formula & space group & system & theory & remark & top zone-centre optical mode [1/cm] & observed \\
\hline
GeSi3O8 & Cmmm & -3% biaxial strain in the (010) plane & rigid-ion Morse (force field) & without LO-TO splitting & 1080 & - \\
B1 indium mononitride & - & - & GFN1-xTB (tight binding) & without LO-TO splitting & 256 & InN (F-43m): highest zone-centre phonon 457 cm⁻¹ (film, Raman scattering) \\
HfSeO5 & Pnma, No. 62 & - & SevenNet-l3i5 (machine-learned potential) & without LO-TO splitting & 966 & - \\
α-elemental magnesium & - & (11-20) in-plane biaxial strain of -1.2% & MACE-MPA-0 (machine-learned potential) & without LO-TO splitting & 233 & unstrained Mg (hcp, P63/mmc): highest zone-centre phonon 7.23 THz (290 K, Γ3+ mode, from force-constant fit to measured phonon data) \\
ruthenium iron carbide RuFe3C4 & R3, No. 146 & - & PET-OMat-S (machine-learned potential) & without LO-TO splitting & 763 & - \\
intermetallic NiAg3 & P4/mmm, No. 123 & -0.5% axial strain in the [110] direction & EAM (force field) & without LO-TO splitting & 207 & - \\
CuPt-ordered GaAlAs2 & R3m & +1.2% uniaxial strain along [0001] & PBEsol & without LO-TO splitting & 352 & - \\
Mg2PbP2 & P-4m2 & - & LDA & without LO-TO splitting & 269 & - \\
LiSnS3 & P4mm & - & MACE-MPA-0 (machine-learned potential) & without LO-TO splitting & 349 & - \\
tungsten molybdenum silicide WMo2Si6 & C222, No. 21 & - & PBEsol & without LO-TO splitting & 421 & - \\
Si3C5 & P-43m, No. 215 & (001) in-plane biaxial strain of -1.5% & Tersoff (force field) & without LO-TO splitting & 2280 & - \\
vacancy-ordered double perovskite cesium palladium(IV) bromide & - & - & r2SCAN & without LO-TO splitting & 249 & highest zone-centre phonon 255 cm⁻¹ (powder, far-infrared ATR peak) \\
hafnium nickel germanide HfNiGe & F-43m, No. 216 & (001) in-plane biaxial strain of -2% & MACE-MPA-0+D3(BJ) (machine-learned potential) & without LO-TO splitting & 244 & - \\
Cs5Cl3Br2 & Cmmm & - & MACE-MPA-0 (machine-learned potential) & without LO-TO splitting & 158 & - \\
Ag3BrI2 & P-3m1, No. 164 & - & MACE-MPA-0 (machine-learned potential) & without LO-TO splitting & 113 & - \\
intermetallic Tc2Al & I4/mmm, No. 139 & - & optB88-vdW & without LO-TO splitting & 326 & - \\
Hf3Si3N8 & R3, No. 146 & - & PBE & without LO-TO splitting & 897 & - \\
Sc2Se2Te & - & two-dimensional structure & MACE-MPA-0+D3(BJ) (machine-learned potential) & without LO-TO splitting & 283 & - \\
ZrTa & R-3m & - & LDA & without LO-TO splitting & 200 & - \\
vanadium tantalum carbide VTaC2 & P2/m, No. 10 & - & MACE-MPA-0 (machine-learned potential) & without LO-TO splitting & 723 & - \\
rock-salt TiN & Fm-3m & +0.75% uniaxial strain along [111] & GFN1-xTB (tight binding) & without LO-TO splitting & 280 & - \\
titanium molybdenum nitride TiMoN2 & P-6m2, No. 187 & - & PET-MAD-S 1.6 (machine-learned potential) & without LO-TO splitting & 647 & - \\
hcp palladium & - & under +2.25% shear between [1-100] and [0001] & MEAM (force field) & without LO-TO splitting & 192 & - \\
ReO3-type tungstic oxide & - & - & PBE+rVV10L & without LO-TO splitting & 569 & - \\